Computed values

At the LDA level, CaZn$_{2}$GaAl (Imm2, #44) shows a V/N of 18 Å^3/atom.

At the PBEsol level, PdPt$_{3}$Ag (C2/c, #15) shows a V/N of 15 Å^3/atom.

At the HSE12s level, Mo$_{2}$PtPd$_{3}$ (Pmm2, #25) shows a V/N of 15 Å^3/atom.

According to r²SCAN+rVV10, SiH$_{3}$Cl (Cmc2$_{1}$, #36) (at a pressure of 4 GPa) has a V/N of 12 Å^3/atom.

At the PBEsol level, Zn$_{5}$S$_{4}$Se (R3m, #160) shows a V/N of 20 Å^3/atom.

According to r2SCAN, V$_{4}$C$_{3}$ (Cmmm, #65) has a V/N of 10 Å^3/atom.

According to HSE06, CaZn (Cmcm) has a V/N of 27 Å^3/atom.

At the BEEF-vdW level, BaSrO4 (Cmmm) (+1% biaxial strain in the (100) plane) shows a V/N of 16 Å^3/atom.

At the HSE06 level, TaSi$_{2}$ (Fddd, #70) shows a V/N of 15 Å^3/atom. Experiment gives TaSi2 (P6422) a volume of 14.47 Å³/atom (diffraction).

At the r²SCAN+D3(BJ) level, LaLuTa$_{2}$O$_{8}$ (C2, #5) shows a V/N of 13 Å^3/atom.

According to PBEsol, Pd$_{4}$Zn$_{3}$Al (I4/mmm, #139) has a V/N of 14 Å^3/atom.

According to PBEsol, MgRuSn$_{2}$O$_{6}$ (C2/m, #12) has a V/N of 12 Å^3/atom.

At the r2SCAN level, scheelite-type SrMoO4 (I41/a) (+1.5% biaxial strain in the (100) plane) shows a V/N of 15 Å^3/atom. When unstrained SrMoO4 (I41/a) is measured, the volume is 14.59 Å³/atom (diffraction).

According to PBEsol, SrSn$_{3}$Se$_{4}$ (Pm$\bar{3}$m, #221) has a V/N of 27 Å^3/atom.

According to PBEsol, Na$_{2}$AgSn (F$\bar{4}$3m, #216) has a V/N of 22 Å^3/atom.

At the PBEsol level, Be$_{3}$MgSeTe$_{3}$ (R3m, #160) (-2.4% [0001] uniaxial strain) shows a V/N of 23 Å^3/atom.

According to PBEsol, Cs$_{2}$ZrSe$_{3}$ (Cmcm, #63) has a V/N of 36 Å^3/atom.

At the optPBE-vdW level, Cs$_{2}$TeBr$_{4}$I$_{2}$ (I4/mmm, #139) shows a V/N of 41 Å^3/atom.

According to HSE12s, CuAgHgGeS$_{4}$ (I$\bar{4}$, #82) has a V/N of 22 Å^3/atom.

According to PBEsol, Cd$_{6}$S$_{3}$SeTe$_{2}$ (C2/m, #12) has a V/N of 23 Å^3/atom.

At the HSE06 level, TaVSiC$_{3}$ (P3m1, #156) shows a V/N of 12 Å^3/atom.

At the PET-OMat-S (machine-learned potential) level, BaCa$_{2}$S$_{3}$ (Immm, #71) shows a V/N of 27 Å^3/atom.

According to PBEsol, NiAlSb (F$\bar{4}$3m, #216) has a V/N of 17 Å^3/atom.

At the BEEF-vdW level, PbCd$_{2}$ZnSe$_{4}$ (Pm, #6) shows a V/N of 31 Å^3/atom.

At the PBEsol level, Sr$_{2}$AsCl (R$\bar{3}$m, #166) shows a V/N of 30 Å^3/atom.

At the BEEF-vdW level, RuAl$_{7}$ (Cmmm, #65) shows a V/N of 15 Å^3/atom.

At the MACE-MPA-0 (machine-learned potential) level, CdMn2ZrO6 (R3) shows a V/N of 12 Å^3/atom.

At the r2SCAN level, VCr$_{3}$Se$_{5}$S (P1, #1) shows a V/N of 20 Å^3/atom.

According to r2SCAN, InAl$_{3}$As$_{4}$ (Amm2, #38) has a V/N of 24 Å^3/atom.

According to LDA, zinc blende ZnS has a V/N of 19 Å^3/atom. When ZnS (F-43m) is measured, the volume is 19.78 Å³/atom (diffraction).

At the PET-OMat-S (machine-learned potential) level, NaGaO$_{2}$ (R$\bar{3}$m, #166) (ε$_{biax}$ = +1% in the (0001) plane) shows a V/N of 11 Å^3/atom. Experimentally, unstrained NaGaO2 (Pna21) has a volume of 13.12 Å³/atom (diffraction).

At the r²SCAN+rVV10 level, CdSb$_{2}$S$_{4}$ (C2/m, #12) shows a V/N of 25 Å^3/atom.